{"compound": "barium osmium indium oxide (Ba₂OsInO₆)", "space_group": "Fm-3m, No. 225", "method": "SCAN0", "remark": "not the ground state", "theoretical widest band gap in the vicinity of the Fermi level [eV]": 3.510, "theoretical energy gap between occupied and unoccupied states [eV]": 3.510, "maximum spin magnetic moment on a single atom [μ_B]": 2.207}
{"compound": "GdWO₄Cl", "space_group": "C2/m, No. 12", "method": "HSE06", "theoretical widest band gap in the vicinity of the Fermi level [eV]": 4.486, "theoretical energy gap between occupied and unoccupied states [eV]": 4.486, "maximum spin magnetic moment on a single atom [μ_B]": 6.942}
{"compound": "titanium ruthenium iron germanide (TiRuFeGe)", "space_group": "F-43m, No. 216", "system": "Si_Ge center, 1 out of 8", "method": "DD-r2SCANH", "theoretical widest band gap in the vicinity of the Fermi level [eV]": 0.691, "theoretical energy gap between occupied and unoccupied states [eV]": 0.691}
{"compound": "lead cadmium tin telluride (PbCdSn₂Te₄)", "space_group": "P-1, No. 2", "system": "Sb_Sn center, 1 out of 8", "method": "HSE06", "remark": "doubtful: the cells may differ in a second way, such as a distortion that only some of them made, so their differences needn't come from the stated change", "theoretical widest band gap in the vicinity of the Fermi level [eV]": 0.304}
{"compound": "Mg₃Cd₃S₄Te₂", "space_group": "Pm, No. 6", "system": "neutral Cd_Mg center (site 1 of 3), 48-atom host supercell", "method": "HSE06", "theoretical widest band gap in the vicinity of the Fermi level [eV]": 1.801, "theoretical energy gap between occupied and unoccupied states [eV]": 1.801}
{"compound": "GaAlAsSb", "space_group": "Cm, No. 8", "system": "Ge_Ga center (site 1 of 3), 1 out of 9", "method": "HSE06", "remark": "doubtful: the k-mesh, or the interpolation on it, may be too coarse", "theoretical widest band gap in the vicinity of the Fermi level [eV]": 0.458}
{"compound": "HgZn2SSe2", "space_group": "I-4m2", "system": "neutral S interstitial, 30-atom cell", "method": "vdW-DF3-opt1", "theoretical widest band gap in the vicinity of the Fermi level [eV]": 0.418, "theoretical energy gap between occupied and unoccupied states [eV]": 0.418}
{"compound": "potassium silver titanium sulfide (K₂Ag₂TiS₄)", "space_group": "C222, No. 21", "method": "HSE06", "theoretical widest band gap in the vicinity of the Fermi level [eV]": 2.472, "theoretical energy gap between occupied and unoccupied states [eV]": 2.472}
{"compound": "laurionite-type BaHOI", "method": "DD-r2SCANH", "theoretical widest band gap in the vicinity of the Fermi level [eV]": 6.532, "theoretical energy gap between occupied and unoccupied states [eV]": 6.532}
{"compound": "Sr₄GeTeI₂", "space_group": "P2/m, No. 10", "system": "neutral V_I center (site 1 of 2), 32-atom host supercell", "method": "GGA-PBEsol", "remark": "doubtful", "theoretical widest band gap in the vicinity of the Fermi level [eV]": 0.300}
{"compound": "manganese iron tantalum oxide (Mn₂FeTaO₆)", "space_group": "R3, No. 146", "system": "neutral Mn_Fe center, 40-atom host supercell", "method": "r2SCANh", "theoretical widest band gap in the vicinity of the Fermi level [eV]": 1.181, "theoretical energy gap between occupied and unoccupied states [eV]": 1.181, "total spin magnetic moment of the cell [μ_B]": 21, "maximum spin magnetic moment on a single atom [μ_B]": 4.319}
{"compound": "tetragonal zircon bismuth vanadium tetraoxide", "system": "W_V center, 1 out of 6", "method": "B1WC", "theoretical widest band gap in the vicinity of the Fermi level [eV]": 2.915, "theoretical energy gap between occupied and unoccupied states [eV]": 0.000, "total spin magnetic moment of the cell [μ_B]": 1, "maximum spin magnetic moment on a single atom [μ_B]": 0.431}
{"compound": "HgC4N2H4Br2", "space_group": "C2/m", "method": "DSH", "theoretical widest band gap in the vicinity of the Fermi level [eV]": 5.172, "theoretical energy gap between occupied and unoccupied states [eV]": 5.172}
{"compound": "silicon(IV) oxide", "space_group": "C2, No. 5", "system": "C_Si center (site 1 of 4), C doping level: 5%", "method": "DD-PBE0", "theoretical widest band gap in the vicinity of the Fermi level [eV]": 10.99, "theoretical energy gap between occupied and unoccupied states [eV]": 10.99, "measured": "undoped SiO2 (phase not stated): band gap = 9.0 eV (300 K)"}
{"compound": "tantalum dioxide fluoride", "space_group": "Imma, No. 74", "system": "neutral V_O center (site 1 of 2), 32-atom host supercell", "method": "HSE06", "theoretical widest band gap in the vicinity of the Fermi level [eV]": 3.395, "theoretical energy gap between occupied and unoccupied states [eV]": 0.000, "maximum spin magnetic moment on a single atom [μ_B]": 0.122, "measured": "undoped TaO2F (perovskite-type with empty A site, Pm-3m): band gap = 4.1 eV (powder, diffuse reflectance)"}
{"compound": "ZnBr2", "space_group": "P42/nmc", "system": "Bi substituting for Zn, 1 in 8", "method": "HSE06+D3(BJ)", "theoretical widest band gap in the vicinity of the Fermi level [eV]": 1.897, "theoretical energy gap between occupied and unoccupied states [eV]": 1.550, "total spin magnetic moment of the cell [μ_B]": 1, "maximum spin magnetic moment on a single atom [μ_B]": 0.449}
{"compound": "orthorhombic SiS2", "space_group": "Ibam", "system": "Bi substituting for S, 1 in 32", "method": "DD-r2SCANH", "theoretical widest band gap in the vicinity of the Fermi level [eV]": 2.921, "theoretical energy gap between occupied and unoccupied states [eV]": 2.921, "total spin magnetic moment of the cell [μ_B]": 1, "maximum spin magnetic moment on a single atom [μ_B]": 0.423}
{"compound": "lead cadmium sulfide (Pb₃Cd₂S₅)", "space_group": "C2/m, No. 12", "method": "HSE06", "theoretical widest band gap in the vicinity of the Fermi level [eV]": 1.475, "theoretical energy gap between occupied and unoccupied states [eV]": 1.475}
{"compound": "Ba₂CdSe₂F₂", "space_group": "P-4m2, No. 115", "system": "neutral V_Ba center, 28-atom host supercell", "method": "DD-r2SCANH", "remark": "doubtful", "theoretical widest band gap in the vicinity of the Fermi level [eV]": 3.003, "total spin magnetic moment of the cell [μ_B]": 0.000, "maximum spin magnetic moment on a single atom [μ_B]": 0.219}
{"compound": "Nb₂Tl₅S₄Br₉", "space_group": "C2/m, No. 12", "system": "Pb_Tl center (6-fold site), 1 out of 10", "method": "HSE06", "theoretical widest band gap in the vicinity of the Fermi level [eV]": 2.388, "theoretical energy gap between occupied and unoccupied states [eV]": 0.000}
{"compound": "YScN2", "space_group": "R3m", "system": "As substituting for N (site 8 of 8), 1 in 24", "method": "HISS", "theoretical widest band gap in the vicinity of the Fermi level [eV]": 1.151, "theoretical energy gap between occupied and unoccupied states [eV]": 1.151}
{"compound": "PdGeS₃", "space_group": "C2/m, No. 12", "method": "HSE06", "theoretical widest band gap in the vicinity of the Fermi level [eV]": 2.223, "theoretical energy gap between occupied and unoccupied states [eV]": 2.223}
{"compound": "HfFeZn4", "space_group": "F-43m", "system": "Ti substituting for Hf, 1 in 4", "method": "OFR2", "theoretical widest band gap in the vicinity of the Fermi level [eV]": 0.335, "theoretical energy gap between occupied and unoccupied states [eV]": 0.335}
{"compound": "cadmium mercury zinc telluride (Cd₃HgZn₂Te₆)", "space_group": "P1, No. 1", "system": "neutral V_Te center (site 6 of 6), 36-atom host supercell", "method": "HSE06", "theoretical widest band gap in the vicinity of the Fermi level [eV]": 1.801, "theoretical energy gap between occupied and unoccupied states [eV]": 1.801}
{"compound": "lithium barium niobium oxide (Li₂BaNb₂O₇)", "space_group": "I4/mmm, No. 139", "system": "neutral Li_Nb center, 24-atom host supercell", "method": "GGA-PBEsol", "theoretical widest band gap in the vicinity of the Fermi level [eV]": 1.127, "theoretical energy gap between occupied and unoccupied states [eV]": 0.000}
{"compound": "MgO", "space_group": "Fm-3m", "method": "optB86b-vdW+U", "theoretical widest band gap in the vicinity of the Fermi level [eV]": 4.928, "theoretical energy gap between occupied and unoccupied states [eV]": 4.928, "measured": "band gap = 7.8 eV (magnesia)"}
{"compound": "barium scandium oxide (Ba₂Sc₂O₅)", "space_group": "Pbam, No. 55", "system": "Sr_Ba center, 1 out of 8", "method": "r²SCAN", "theoretical widest band gap in the vicinity of the Fermi level [eV]": 3.157, "theoretical energy gap between occupied and unoccupied states [eV]": 3.157}
{"compound": "RbZn₂BO₃Cl₂", "space_group": "R32, No. 155", "system": "Cd_Zn center, Cd doping level: 25%", "method": "HSE06", "theoretical widest band gap in the vicinity of the Fermi level [eV]": 4.763, "theoretical energy gap between occupied and unoccupied states [eV]": 4.763, "measured": "undoped RbZn2BO3Cl2 (R32): optical gap = 6.26 eV (UV absorption)"}
{"compound": "cubic indium digermanate", "system": "Re_In center, 1 out of 8", "method": "r2SCAN+D3(BJ)", "remark": "doubtful", "theoretical widest band gap in the vicinity of the Fermi level [eV]": 2.100, "measured": "undoped In2Ge2O7 (C2/m): band gap = 4.43 eV"}
{"compound": "palladium thallium fluoride (PdTl₂F₆)", "space_group": "P-3m1, No. 164", "method": "HSE12", "theoretical widest band gap in the vicinity of the Fermi level [eV]": 4.160, "theoretical energy gap between occupied and unoccupied states [eV]": 4.160}
{"compound": "AgCd2AlSe4", "space_group": "I-42m", "system": "neutral Al vacancy, 32-atom cell", "method": "HSE06", "remark": "doubtful: the run may have ended in a false, metastable or unconverged electronic or spin state", "theoretical widest band gap in the vicinity of the Fermi level [eV]": 1.603}
{"compound": "bismuth orthotantalate", "space_group": "P-1, No. 2", "system": "S_O center (site 3 of 8), 1 out of 16", "method": "N12-SX", "theoretical widest band gap in the vicinity of the Fermi level [eV]": 3.772, "theoretical energy gap between occupied and unoccupied states [eV]": 3.772, "measured": "undoped BiTaO4 (P-1): band gap = 2.77 eV (powder, UV-visible diffuse reflectance)"}